crystal & symmetry & case & expt. & method & remark & result \\
\hline
clinopyroxene MgGeO3 & C2/c & - & - & PBE & - & reciprocal of the direction-averaged inverse hole effective mass 2.162 m0 \\
MgZnHfSnO$_6$ & R3 & +2.4% uniaxial strain along [0001], other dimensions held & - & r2SCAN & - & strain energy 5.075 meV/atom; uniaxial stress (+ tensile, − compressive) 6.220 GPa \\
Tb$_2$Fe$_{17}$C$_3$ & R$\bar{3}$m & - & - & PBE & - & lattice constant a 8.621 Å; unit-cell parameter c 12.49 Å \\
cubic SrNbO$_3$ & - & - & SrNbO3 (Pnma): volume 13.07 Å³/atom (diffraction) & PET-OMAD-S (machine-learned potential) & - & V/N 13.0 A^3/atom \\
La$_2$Ni$_{17}$B$_3$ & R$\bar{3}$m & - & - & PBE & - & E$_f$ -0.13 eV/atom \\
Mg2TiGeO6 & R3 & -3% biaxial strain in the (0001) plane & - & rigid-ion Morse (force field) & - & V/N 9.8 A^3/atom \\
cubic SnTiO$_3$ & - & - & SnTiO3 (R-3): highest zone-centre phonon 706 cm⁻¹ (powder, 300 K, Raman) & MACE-MPA-0 (machine-learned potential) & without LO-TO splitting & highest-frequency Γ mode without LO–TO splitting 464 1/cm \\
monoclinic ZrO2 & P21/c & -1.5% biaxial strain in the (001) plane & - & rigid-ion Morse (force field) & - & strain energy 8.973 meV/atom; mean in-plane stress σ$_∥$ (positive = tensile) -7.940 GPa \\
K2LiFeH6 & P4/mmm & - & - & PET-OMat-S (machine-learned potential) & - & elastic stiffness coefficient c$_{44}$ 29.70 GPa; Poisson's ratio (Hill) 0.138; longitudinal wave speed c$_L$ in a polycrystal 5.690 km/s; v$_t$ (polycrystal) 3.688 km/s; Debye temperature derived from elastic moduli 527.2 K \\
NbWSe4 & - & sheet & - & PBE+SOC & - & electronic DOS in a window of about ±0.2 eV centered on the Fermi energy 0.583 states/eV per atom \\
ordered W$_{0.75}$Mo$_{0.25}$S$_{1.75}$Se$_{0.25}$ & P3m1 & +1% biaxial strain in the (0001) plane & - & PBE+D3(BJ) & doubtful & mean clamped-ion dielectric constant 12.29 \\
MgZn$_2$O$_3$ & Imm2 & - & MgZn2O3 (alloy, P63mc): band gap 3.99 eV (film, optical transmission) & HSE06@PBE & - & calculated electronic band gap 3.38 eV \\